Computed values

Calculations on TiVW2N2 (space group Imm2) with PET-OMAD-S (machine-learned potential) yield a shear modulus (Hill average) of 118.3 GPa, a Young's modulus (Hill average) of 308.7 GPa, a Poisson's ratio (Hill average) of 0.304, a longitudinal speed of sound in a polycrystal of 5.924 km/s, a transverse speed of sound in a polycrystal of 3.141 km/s and an elastic Debye temperature of 464.2 K.

With PET-OMAD-S (machine-learned potential), we obtain for the Pt-Cu-Al compound PtCuAl3 (space group P3m1) a shear modulus (Hill average) of 62.28 GPa, a Young's modulus (Hill average) of 159.3 GPa, an elastic constant C11 of 195.5 GPa, an elastic constant C12 of 85.10 GPa, an elastic constant C13 of 63.37 GPa and an elastic constant C33 of 271.1 GPa.

Calculations on AlGaNP (space group P3m1) with PET-OMat-S (machine-learned potential) yield a shear modulus (Hill average) of 55.07 GPa, a Young's modulus (Hill average) of 140.5 GPa, an elastic constant C11 of 169.1 GPa, an elastic constant C12 of 57.44 GPa, an elastic constant C13 of 69.85 GPa and an elastic constant C33 of 218.4 GPa.

With PET-OMAD-S (machine-learned potential), we obtain for fcc platinum a shear modulus (Hill average) of 39.67 GPa, a Young's modulus (Hill average) of 113.3 GPa, an elastic constant C11 of 296.9 GPa, an elastic constant C12 of 246.9 GPa, an elastic constant C44 of 54.09 GPa and a Poisson's ratio (Hill average) of 0.428. Measurements on Pt (Fm-3m) find a shear modulus of 61 GPa (polycrystal, 291 K, pure, cast), a Young's modulus of 170 GPa (fcc, 293 K), a C11 of 358 GPa (extrapolated to 0 K), a C12 of 254 GPa (extrapolated to 0 K), a C44 of 76.5 GPa (single crystal, 300 K) and a Poisson's ratio of 0.38 (polycrystal, 295 K).

With PET-MAD-S 1.6+D3(BJ) (machine-learned potential), we obtain for ordered Sb2S1.5Se1.5 (space group Pm) a shear modulus (Hill average) of 13.33 GPa, a Young's modulus (Hill average) of 33.27 GPa and a Poisson's ratio (Hill average) of 0.248.

Calculations on CoMg2Zn2O5 (space group Imm2) with MACE-MPA-0 (machine-learned potential) yield a shear modulus (Hill average) of 73.07 GPa, a Young's modulus (Hill average) of 189.6 GPa, a highest zone-centre vibration of the computed cell of 493.9 cm⁻¹ and an energy of mixing from CoZn4O5 and CoMg4O5 in the Immm structure of -6.195 meV/atom.

With PET-OMat-S (machine-learned potential), we obtain for ordered In0.5Ga0.25Al0.25Sb0.25As0.75 (space group Pmm2) a shear modulus (Hill average) of 28.36 GPa, a Young's modulus (Hill average) of 71.75 GPa, a highest zone-centre vibration of the computed cell of 315.9 cm⁻¹, an energy of mixing from In2GaAlSb4 and In2GaAlAs4 in the Pmm2 structure of 5.814 meV/atom, a Poisson's ratio (Hill average) of 0.265 and a Vickers hardness (empirical estimate) of 4.282 GPa.

With MACE-MPA-0+D3(BJ) (machine-learned potential), we obtain for In3Sb3SeS8 (space group Cm) a shear modulus (Hill average) of 20.06 GPa, a Young's modulus (Hill average) of 51.73 GPa, a highest zone-centre vibration of the computed cell of 298.9 cm⁻¹ and a Poisson's ratio (Hill average) of 0.289.

Calculations on AgCuAu2Na12O8 (space group Amm2) with DFT (PBE) yield a shear modulus (Hill average) of 15.30 GPa, a Young's modulus (Hill average) of 40.53 GPa, a highest zone-centre vibration of the computed cell of 609.5 cm⁻¹ and an energy of mixing from Na6AuCuO4 and Na6AuAgO4 in the Cmmm structure of 1.072 meV/atom.

With PET-OMat-S (machine-learned potential), we obtain for Cd2Hg5Te7 (cadmium mercury telluride) (space group R3m) a shear modulus (Hill average) of 14.99 GPa, a Young's modulus (Hill average) of 39.20 GPa, an elastic constant C11 of 58.26 GPa, an elastic constant C12 of 23.76 GPa, an elastic constant C13 of 19.88 GPa and an elastic constant C33 of 62.04 GPa.

Calculations on CuAlTi2O6 (copper aluminum titanium oxide) (space group R3) with MACE-MPA-0 (machine-learned potential) yield a shear modulus (Hill average) of 74.97 GPa, a Young's modulus (Hill average) of 198.7 GPa, an elastic constant C11 of 333.6 GPa, an elastic constant C12 of 176.5 GPa, an elastic constant C13 of 107.0 GPa and an elastic constant C33 of 280.5 GPa.

Calculations on SeS5 (space group C2) with PBE+D3(BJ) yield a shear modulus (Hill average) of 9.58 GPa, a Young's modulus (Hill average) of 24.14 GPa and a Poisson's ratio (Hill average) of 0.260.

Calculations on ordered InAs0.25P0.5Sb0.25 (space group P-42m) with r2SCAN meta-GGA yield a shear modulus (Hill average) of 29.07 GPa, a Young's modulus (Hill average) of 74.75 GPa, an energy of mixing from In4P3Sb and In4As3Sb in the P-43m structure of 2.308 meV/atom, a Poisson's ratio (Hill average) of 0.286, a Vickers hardness (empirical estimate) of 4.389 GPa and a longitudinal speed of sound in a polycrystal of 4.315 km/s.

Calculations on ordered Ta0.5Nb0.5P (space group Cm) with DFT (PBEsol) yield a shear modulus (Hill average) of 118.0 GPa, a Young's modulus (Hill average) of 298.4 GPa, a Poisson's ratio (Hill average) of 0.265, a longitudinal speed of sound in a polycrystal of 6.403 km/s, a transverse speed of sound in a polycrystal of 3.622 km/s and an elastic Debye temperature of 481.0 K.

With DFT (PBEsol), we obtain for Ga4SbAs2P (space group P-42m) a shear modulus (Hill average) of 40.55 GPa, a Young's modulus (Hill average) of 101.1 GPa, a highest zone-centre vibration of the computed cell of 322.9 cm⁻¹, an energy of mixing from Ga4As3P and Ga4Sb3P in the P-43m structure of 19.84 meV/atom, a Poisson's ratio (Hill average) of 0.247 and a Vickers hardness (empirical estimate) of 6.123 GPa.

Calculations on Sr2ZrSnO6 (strontium zirconium tin oxide) (space group P4/mmm) with DFT (PBEsol) yield a shear modulus (Hill average) of 93.17 GPa, a Young's modulus (Hill average) of 234.5 GPa, an elastic constant C11 of 283.3 GPa, an elastic constant C12 of 126.2 GPa, an elastic constant C13 of 79.71 GPa and an elastic constant C33 of 319.1 GPa.